DFT results

| compound | symmetry | system | experiment | method | remark | result |
|---|---|---|---|---|---|---|
| GaAl2PAs2 | Imm2, #44 | - | - | PET-MAD-S 1.6 (machine-learned potential) | - | cell volume per atom 22.0 Å3/atom |
| Fe2CoNi | I-4m2, #119 | - | - | PET-OMat-S (machine-learned potential) | - | cell volume per atom 11.3 Å3/atom |
| LiAlC | P63/mmc | - | - | GGA-PBE | - | mass per unit volume 2.103 g/cm^3; average nearest-neighbour interatomic distance 2.196 Å; unit-cell parameter a 3.389 Å; cell length c 7.293 Å; mean bond length between the Al site and its 3 nearest neighbours 1.956 Å |
| H2CdO2 | P-3m1 | -1% uniaxial strain along [0001] | - | PBE+D3(BJ) | - | mean lateral strain ε_lat 0.150 % |
| GaS (gallium monosulfide) | R-3m, #166 | +2.4% isotropic strain within the (0001) plane | - | r²SCAN+rVV10 | - | strain-induced change in total energy 10.79 meV/atom; ⟨σ∥⟩ (tension positive) 3.191 GPa |
| Bi (elemental bismuth) | Im-3m, #229 | - | - | GGA-PBE | - | density of states N(E) averaged over approximately EF ± 0.4 eV 0.679 states/eV per atom |
| InGa3Sb4 | R3m | - | - | PET-OMat-S (machine-learned potential) | - | elastic tensor component C44 21.24 GPa |
| PdNi2 | P63/mmc, #194 | - | - | PET-OMat-S (machine-learned potential) | without LO-TO splitting | ω_max(Γ) 253 cm-1 |
| NbTaAl6 | C2/m, #12 | -2% isotropic strain within the (001) plane | - | PET-OMat-S (machine-learned potential) | - | strain-induced change in total energy 10.65 meV/atom; ⟨σ∥⟩ (tension positive) -5.581 GPa |
| matlockite-type BaFI | P4/nmm, #129 | - | a = 4.66 Å (PbFCl type); BaFI (P4/nmm): density 5.45 g/cm³ (Eu-doped) | GGA-PBEsol | - | mass per unit volume 5.651 g/cm^3; average nearest-neighbour interatomic distance 2.957 Å; unit-cell parameter a 4.596 Å; cell length c 7.881 Å; mean bond length between the I site and its 9 nearest neighbours 3.593 Å |
| MoS3 | - | sheet, +0.75% uniaxial strain along a shortest lattice vector | - | HSE06 | doubtful: the cells may differ in a second way, such as a distortion that only some of them made, so their differences needn't come from the stated change | electron affinity (EA) 5.14 eV |
| BaMgAsF | P4/nmm, #129 | - | - | r²SCAN | - | computed bandgap 1.95 eV |
| anti-Ruddlesden-Popper Sr4P2O | - | - | - | PET-OMAD-S (machine-learned potential) | - | cell volume per atom 25.6 Å3/atom |
| scheelite-type NaO4I | - | - | highest zone-centre phonon 847.3 cm⁻¹ (powder, 293 K, Raman) | GGA-PBEsol | without LO-TO splitting | ω_max(Γ) 812 cm-1 |
| L12 MnPt3 | Pm-3m, #221 | under 3 GPa | - | r²SCAN | - | computed bandgap 0.00 eV |
| Cd3Zn3S5Se | P3m1 | +1% uniaxial strain along [11-20] | - | PET-OMat-S (machine-learned potential) | - | cell volume per atom 23.8 Å3/atom |